First-principles data

When AgCd2GaTe4 (I-42m) is calculated with r²SCAN+rVV10, the largest principal value of the r2SCAN BTE lattice thermal conductivity tensor at 300 K is 2.10 W m-1 K-1. When LaO3Sc (Pnma) is calculated with a learned potential, quasi-harmonic to first order, on a structure that the potential relaxed and DFT didn't, the axial thermal expansivity (1/c)(dc/dT) at 300 K from an ML potential is 8.0 10⁻⁶/K. We ran r²SCAN on SSc4Se3 (R-3m) and found that its net spin moment is 0.0 Bohr magnetons per atom. When thortveitite-type Lu2O7Si2 is calculated with r²SCAN, quasi-harmonic to first order, the r2SCAN-calculated average linear thermal expansivity at T = 300 K is 2.0 10⁻⁶/K, the average linear thermal expansion coefficient from 300 to 1000 K calculated with r2SCAN is 3.13 10⁻⁶/K, the Grüneisen γ (300 K, r²SCAN) is 0.41 and the constant-volume thermal pressure coefficient at 300 K from the r2SCAN functional is 0.92 MPa/K. As measured, Lu2O7Si2 (C2/m) has a linear thermal expansion coefficient of 5.4 10⁻⁶/K (polycrystal, 295 to 1523 K, dilatometry up to 1250 °C). We ran r²SCAN+rVV10 on Ag2CdSiTe4 (I-42m) and found that its ρ is 5.81 g/cm³, its formation energy ΔE_cp relative to the most competing phases is 13 meV atom⁻¹ and its cohesive energy is 2.99 eV per atom. We ran PBEsol on Bi24Nb2O41 (P222) and found that its ρ is 8.99 g/cm³ and its formation energy ΔE_cp relative to the most competing phases is 29 meV atom⁻¹. When NaO4V2 (Pmmn) is calculated with r²SCAN, the proportion of the positive part of the thermal expansion coefficient α at 300 K cancelled by phonons with Grüneisen parameter γ < 0, from the r2SCAN functional is 4 %, the r2SCAN full-QHA average linear CTE at 300 K is 14.6 10⁻⁶/K and the thermoelastic relaxation strength at 300 K (r2SCAN) is 12.52 parts per thousand. We ran r²SCAN+U on Bi2CoMnO6 (C2/c) and found that its shear modulus μ is 64 GPa and its tensile modulus is 165 GPa.